Computed values

Task: estimate the DFT-PBEsol result for rutile VO2 (P42/mnm) (+2.4% uniaxial strain along [110]).
Answer: average DOS within approximately ±0.2 eV of the Fermi level 0.530 states/eV per atom, DOS spin polarization near EF 77.08 %, largest local spin magnetic moment μ_spin 1.025 Bohr magnetons, strain energy 7.532 meV atom⁻¹ and uniaxial stress σ (positive in tension) 10.47 GPa

Q: What does DFT-HSE06 give for MgAlInHfO6 (R3, rhombohedral)?
A: The cell volume per atom is 10.9 Å3/atom.

Q: What does DFT-PBEsol give for Sn2Pb3Si3 (Amm2) (+0.75% biaxial strain in the (001) plane)?
A: The strain energy is 0.678 meV atom⁻¹ and the average in-plane stress (σxx + σyy)/2 (tensile > 0) is 0.461 GPa.

Q: What does DFT-PBEsol give for Fe9Co2Pd (P4/mmm)?
A: The bulk modulus B is 204 GPa.

Q: What does DFT-HSE06 give for HfMnIr2Co2Ga2 (P-4m2, tetragonal)?
A: The magnetic moment is 0.67 μB per atom.

Task: estimate the PET-OMAD-S (machine-learned potential) result for Ir7Sn (Fm-3m).
Answer: Hill-averaged shear modulus GH 183.9 GPa, Young's modulus E in the Hill approximation 457.1 GPa, elastic tensor component C11 485.1 GPa, elastic tensor component C12 202.1 GPa, elastic tensor component C44 219.1 GPa and Voigt-Reuss-Hill Poisson ratio ν_VRH 0.243

Q: What does PET-MAD-S 1.6 (machine-learned potential) give for MgRuIn (Amm2, orthorhombic) (biaxially strained by -2.4% in the (001) plane)?
A: The strain energy is 14.05 meV atom⁻¹ and the average in-plane stress (σxx + σyy)/2 (tensile > 0) is -5.716 GPa.

Q: What does r²SCANh give for Ca4Al2Ge2AsP (Pm, monoclinic) (same cell size and shape as Sr4Al2Ge2AsP)?
A: The calculated min. direct gap is 1.286 eV and the optical transition energy (median) is 3.143 eV.

Q: What does DFT-PBEsol give for Au2CdGeS4 (Pmn2_1, orthorhombic) (remark: doubtful)?
A: The hole effective mass (harmonic mean over directions) is 0.719 m_e.

Q: What does rVV10 give for La2SnBr2 (R-3m, rhombohedral) (biaxially strained by -2% in the (0001) plane)?
A: The strain energy is 5.472 meV atom⁻¹ and the average in-plane stress (σxx + σyy)/2 (tensile > 0) is -1.219 GPa.

Q: What does DFT-r2SCAN give for Ag3BiGa2Se6 (I-4, tetragonal)?
A: The formation enthalpy is -0.41 eV/atom.

Q: What does EAM (force field) give for MoAu2 (P6/mmm, hexagonal) (remark: without LO-TO splitting)?
A: The maximum zone-center phonon frequency (no LO-TO splitting) is 148 1/cm.

Q: What does HSE06+D3 give for C16H22Br6F2N2Pb (P-1)?
A: The calculated band gap Eg is 2.15 eV.

Task: estimate the DD-r²SCANH result for C2H6Hg (P2_1/c, monoclinic) (under an applied pressure of 1 GPa).
Answer: calculated band gap Eg 6.71 eV

Task: estimate the LAK result for AlO (Imm2) (-3% biaxial strain in the (010) plane, other dimensions held).
Answer: hole effective mass (harmonic mean over directions) 1.254 m_e, strain energy 28.34 meV atom⁻¹ and average in-plane stress (σxx + σyy)/2 (tensile > 0) -10.47 GPa

Task: estimate the PET-MAD-S 1.6 (machine-learned potential) result for PtSeS (P2/m) (P2/m order with 58% unlike pairs) (remark: doubtful: it includes the strain energy of another functional's geometry).
Answer: ΔE relative to the P2/m ordered structure (67% unlike pairs) 1.857 meV atom⁻¹

Task: estimate the r²SCAN+SOC result for Mn2SnGe (I4mm).
Answer: cell volume per atom 14.9 Å3/atom

Q: What does DFT-r2SCAN give for Rb2LaBiTe4 (P2/m, monoclinic) (under an applied pressure of 1 GPa)?
A: The cell length a is 8.025 Å, the lattice constant b is 4.628 Å, the unit cell dimension c is 8.824 Å, the ρ_calc is 5.472 g cm⁻³, the mean NN distance is 3.291 Å and the average of the 3 shortest interatomic distances from the Te site is 3.198 Å.

Q: What does DFT-HSE06 give for RhNi4 (I4/mmm) (remark: doubtful: it includes the strain energy of another functional's geometry)?
A: The formation enthalpy is -0.04 eV/atom.

Q: What does DFT (LDA) give for Ge2H2Cl4 (P2_1/c, monoclinic)?
A: The cell volume per atom is 20.5 Å3/atom.

Q: What does HSE03 give for TiSTe (P3m1, trigonal) (biaxially strained by +1.2% in the (0001) plane)?
A: The calculated band gap Eg is 0.00 eV.

Task: estimate the DFT-r2SCAN result for μ-Ta7Co6 (+1% equibiaxial strain in (0001), other strain components zero).
Answer: average DOS within approximately ±0.4 eV of the Fermi level 0.986 states/eV per atom, strain energy 4.717 meV atom⁻¹ and average in-plane stress (σxx + σyy)/2 (tensile > 0) 5.396 GPa

Task: estimate the DFT-r2SCAN result for FePO4 (I4_1/a, tetragonal) (under an applied pressure of 6 GPa).
Answer: cell volume per atom 8.9 Å3/atom
As measured, FePO4 (P3121) at ambient pressure has a volume of 13.66 Å³/atom (293 K, diffraction).

Task: estimate the DFT-r2SCAN result for K3CrO8 (I-42m).
Answer: formation enthalpy -1.28 eV/atom

Q: What does PBEsol0 give for FeGaI6 (Cm) (at 1 GPa)?
A: The magnetic moment is 0.62 μB per atom.

Q: What does DFT-HSE06 give for NbW5Mo (Fmm2, orthorhombic) (biaxially strained by -1% in the (010) plane)?
A: The average DOS within approximately ±0.2 eV of the Fermi level is 0.320 states/eV per atom.

Q: What does DFT-PBEsol give for ScCuPb (P6_3mc, hexagonal)?
A: The ρ_calc is 8.963 g cm⁻³, the mean NN distance is 2.699 Å, the cell length a is 4.423 Å, the unit cell dimension c is 6.903 Å and the average of the 14 shortest interatomic distances from the Sc site is 3.152 Å.

Q: What does DFT-PBEsol give for wolframite-type MnMoO4 (P2/c) (remark: not the ground state)?
A: The formation enthalpy is -1.91 eV/atom.
Experiment gives MnMoO4 (C2/m) a formation enthalpy of -284.8 kcal/mol (298 K, solution calorimetry).

Q: What does PET-OMat-S (machine-learned potential) give for Co7AuIn4 (P-6m2, hexagonal)?
A: The formation enthalpy is 0.30 eV/atom.

Task: estimate the rVV10 result for Hf2SiPTe2 (P-4m2, tetragonal).
Answer: formation enthalpy -0.70 eV/atom

Q: What does WC give for Pt2VTeSe5 (Cm, monoclinic)?
A: The magnetic moment is 0.10 μB per atom.

Task: estimate the DFT-r2SCAN result for YPd5Se (P4/mmm, tetragonal) (same cell size and shape as YPd5Te).
Answer: optical reflectance for 589 nm light 49.35 %, refractive index at a wavelength of 589 nm 2.928, extinction coefficient k at 589 nm 2.774, refractive index at a wavelength of 193 nm 1.276 and extinction coefficient k at 193 nm 1.616